Calculated properties

r2SCAN gives Hg2InAlI4 in P1 an E_form of -0.64 eV atom⁻¹.
HSE06 predicts that monoclinic InGa2BP4 in Cm, No. 8 has a volume per atom of 19.2 Å3/atom.
r2SCAN+D3(BJ)-ATM gives rhombohedral SrCO3 (strontium carbonate) in R3m, No. 160 (uniaxial [1-100] strain of +2%, laterally clamped) an energy difference ΔE with respect to the unstrained lattice of 2.427 meV atom⁻¹ and a uniaxial stress (tension positive) of 2.988 GPa.
HSE06 predicts that B-ditantalum pentoxide (at p = 3 GPa) has a theoretical Eg^dir of 5.031 eV. Measurements on Ta2O5 (Amm2) at ambient pressure find a band gap of 4.0 eV (powder, diffuse reflectance).
vdW-DF-C09 predicts that orthorhombic Ca3SeC3 in Cmmm, No. 65 (uniaxial [010] strain of +1.5%, laterally clamped) has a theoretical Eg^dir of 0.483 eV.
PET-OMAD-S (machine-learned potential) gives rhombohedral ordered Mg1.5Zn0.5GeO4 in R-3m, No. 166 a volume per atom of 10.2 Å3/atom.
SevenNet-l3i5 (machine-learned potential) gives SnGeSiO6 in P312 a bulk modulus of 190 GPa.
HSE06 predicts that orthorhombic Hg3S2Se in Cmc2_1, No. 36 (remark: doubtful: the gap is so narrow that the bands may be inverted) has an effective mass of electrons of 0.03 m_0.